{"compound": "YIn3AlN5", "space_group": "R3m", "method": "DFT-r2SCAN", "density [g/cm³]": 5.843, "mean distance to the nearest neighbour [Å]": 2.092, "lattice constant a [Å]": 3.481, "lattice constant c [Å]": 43.08, "mean distance from the Y site to its 4 nearest neighbours [Å]": 2.211}
{"compound": "tetragonal CoSi2TaTi", "space_group": "I-4m2", "method": "DFT-PBEsol", "density [g/cm³]": 7.673, "mean distance to the nearest neighbour [Å]": 2.447, "lattice constant a [Å]": 3.680, "lattice constant c [Å]": 10.99, "mean distance from the Ti site to its 8 nearest neighbours [Å]": 2.835}
{"compound": "Al5BP6", "space_group": "C2/m", "method": "DFT-PBEsol", "density [g/cm³]": 2.951, "mean distance to the nearest neighbour [Å]": 2.318, "lattice constant a [Å]": 18.27, "lattice constant b [Å]": 3.507, "lattice constant c [Å]": 6.173, "β of the conventional cell [°]": 109.4}
{"compound": "Hf3Pt5", "space_group": "Pbam", "method": "DFT-r2SCAN", "density [g/cm³]": 17.98, "mean distance to the nearest neighbour [Å]": 2.721, "lattice constant a [Å]": 5.644, "lattice constant b [Å]": 10.39, "lattice constant c [Å]": 4.761, "mean distance from the Pt site to its first shell of neighbours [Å]": 2.971}
{"compound": "orthorhombic ordered Hg0.75Zn0.25S", "space_group": "Amm2", "method": "DFT-PBEsol", "density [g/cm³]": 6.930, "mean distance to the nearest neighbour [Å]": 2.439, "lattice constant a [Å]": 4.051, "lattice constant b [Å]": 8.143, "lattice constant c [Å]": 11.55, "mean distance from the S site to its 4 nearest neighbours [Å]": 2.495}
{"compound": "LaZnNb2O7Cl", "space_group": "P4/mmm", "method": "DFT-r2SCAN", "density [g/cm³]": 5.032, "mean distance to the nearest neighbour [Å]": 2.050, "lattice constant a [Å]": 3.867, "lattice constant c [Å]": 11.86, "mean distance from the Zn site to its 2 nearest neighbours [Å]": 1.875}
{"compound": "orthorhombic Nb3Pt8Zr", "space_group": "Immm", "method": "DFT-r2SCAN", "density [g/cm³]": 16.16, "mean distance to the nearest neighbour [Å]": 2.739, "lattice constant a [Å]": 4.830, "lattice constant b [Å]": 8.488, "lattice constant c [Å]": 9.682, "mean distance from the Zr site to its 10 nearest neighbours [Å]": 2.826}
{"compound": "Ba8LaYC10", "space_group": "P4", "method": "DFT-r2SCAN", "density [g/cm³]": 5.104, "mean distance to the nearest neighbour [Å]": 2.551, "lattice constant a [Å]": 8.842, "lattice constant c [Å]": 6.021, "mean distance from the C site to its first shell of neighbours [Å]": 2.814}
{"compound": "Li2Al2SeS3", "space_group": "P1", "system": "P1 order with 58% unlike pairs", "method": "DFT-HSE06", "density [g/cm³]": 2.478, "mean distance to the nearest neighbour [Å]": 2.259, "lattice constant a [Å]": 6.673, "lattice constant b [Å]": 6.722, "lattice constant c [Å]": 7.707}
{"compound": "cubic Ag12BiIn3", "space_group": "Im-3m", "system": "-3.6% axial strain in the [001] direction", "method": "DFT-r2SCAN", "density [g/cm³]": 10.13, "mean distance to the nearest neighbour [Å]": 2.921, "shortest distance from In to its first shell of neighbours [Å]": 2.907, "longest distance from In to its first shell of neighbours [Å]": 3.048, "mean transverse strain [%]": 1.875}
{"compound": "tetragonal MgO3Sn", "space_group": "P4mm", "method": "r2SCAN+D3(BJ)", "density [g/cm³]": 4.688, "mean distance to the nearest neighbour [Å]": 1.999, "lattice constant a [Å]": 3.719, "lattice constant c [Å]": 4.893, "mean distance from the Sn site to its 5 nearest neighbours [Å]": 2.007}
{"compound": "orthorhombic Ba2SSeTe2Ti", "space_group": "Immm", "method": "DFT-r2SCAN", "density [g/cm³]": 5.310, "mean distance to the nearest neighbour [Å]": 2.832, "lattice constant a [Å]": 4.848, "lattice constant b [Å]": 5.088, "lattice constant c [Å]": 17.46, "mean distance from the Ti site to its 6 nearest neighbours [Å]": 2.612}
{"compound": "cubic BLaPd3", "space_group": "Pm-3m", "method": "DFT-PBEsol", "density [g/cm³]": 9.477, "mean distance to the nearest neighbour [Å]": 2.354, "lattice constant a [Å]": 4.348, "mean distance from the La site to its 12 nearest neighbours [Å]": 3.074, "observed": "a = 4.229 Å (diffraction)"}
{"compound": "tetragonal Al4Cu3Ru", "space_group": "P4/mmm", "method": "DFT-r2SCAN", "density [g/cm³]": 6.363, "mean distance to the nearest neighbour [Å]": 2.554, "lattice constant a [Å]": 3.043, "lattice constant c [Å]": 11.26, "mean distance from the Ru site to its 8 nearest neighbours [Å]": 2.549}
{"compound": "cubic CoNi5S8", "space_group": "F-43m", "system": "+2.4% axial strain in the [110] direction", "method": "DFT-r2SCAN", "density [g/cm³]": 4.897, "mean distance to the nearest neighbour [Å]": 2.181, "shortest distance from S to its first shell of neighbours [Å]": 2.128, "longest distance from S to its first shell of neighbours [Å]": 2.294, "mean transverse strain [%]": -0.724}
{"compound": "rock-salt MgS", "space_group": "Fm-3m", "method": "DFT-HSE06", "density [g/cm³]": 2.672, "mean distance to the nearest neighbour [Å]": 2.597, "lattice constant a [Å]": 5.194, "shortest distance from Mg to another atom [Å]": 2.597, "observed": "density 2.66 g/cm³ (calculated from X-ray cell), a = 5.2 Å (298 K, X-ray powder diffraction)"}
{"compound": "tetragonal Hf3Mg5", "space_group": "I4/mmm", "method": "DFT-r2SCAN", "density [g/cm³]": 6.311, "mean distance to the nearest neighbour [Å]": 3.077, "lattice constant a [Å]": 4.359, "lattice constant c [Å]": 18.19, "mean distance from the Hf site to its first shell of neighbours [Å]": 3.268}
{"compound": "tetragonal BaO9Sb7", "space_group": "P4/mmm", "method": "DFT-r2SCAN", "density [g/cm³]": 6.829, "mean distance to the nearest neighbour [Å]": 2.267, "lattice constant a [Å]": 4.565, "lattice constant c [Å]": 13.23, "mean distance from the Sb site to its first shell of neighbours [Å]": 2.283}
{"compound": "orthorhombic Al5GaGe4Rh2Y6", "space_group": "Amm2", "method": "DFT-r2SCAN", "density [g/cm³]": 5.801, "mean distance to the nearest neighbour [Å]": 2.738, "lattice constant a [Å]": 8.451, "lattice constant b [Å]": 12.01, "lattice constant c [Å]": 6.961, "mean distance from the Ga site to its 12 nearest neighbours [Å]": 2.994}
{"compound": "LaAu7O12", "space_group": "Im-3", "method": "DFT-r2SCAN", "density [g/cm³]": 11.21, "mean distance to the nearest neighbour [Å]": 2.095, "lattice constant a [Å]": 7.970, "mean distance from the Au site to its first shell of neighbours [Å]": 2.113}
{"compound": "triclinic Ga2SeTe3Zn", "space_group": "P1", "system": "P1 atomic arrangement with 42% mixed pairs", "method": "DFT-HSE06", "density [g/cm³]": 5.410, "mean distance to the nearest neighbour [Å]": 2.558, "lattice constant a [Å]": 7.153, "lattice constant b [Å]": 7.187, "lattice constant c [Å]": 8.391}
{"compound": "orthorhombic Ag2Mn", "space_group": "Pnma", "method": "DFT-PBEsol", "density [g/cm³]": 9.480, "mean distance to the nearest neighbour [Å]": 2.755, "lattice constant a [Å]": 5.669, "lattice constant b [Å]": 3.913, "lattice constant c [Å]": 8.550, "mean distance from the Ag site to its 12 nearest neighbours [Å]": 2.823}
{"compound": "orthorhombic CuLa2OsSi4", "space_group": "Amm2", "method": "DFT-PBEsol", "density [g/cm³]": 7.241, "mean distance to the nearest neighbour [Å]": 2.576, "lattice constant a [Å]": 4.099, "lattice constant b [Å]": 4.181, "lattice constant c [Å]": 17.23, "mean distance from the Cu site to its 4 nearest neighbours [Å]": 2.394}
{"compound": "monoclinic ordered SnS0.5Se1.5", "space_group": "C2/m", "system": "C2/m atomic arrangement with 46% mixed pairs", "method": "r2SCAN+D3(BJ)", "density [g/cm³]": 4.361, "mean distance to the nearest neighbour [Å]": 2.489, "lattice constant a [Å]": 11.11, "lattice constant b [Å]": 6.598, "lattice constant c [Å]": 11.23, "β of the conventional cell [°]": 110.5}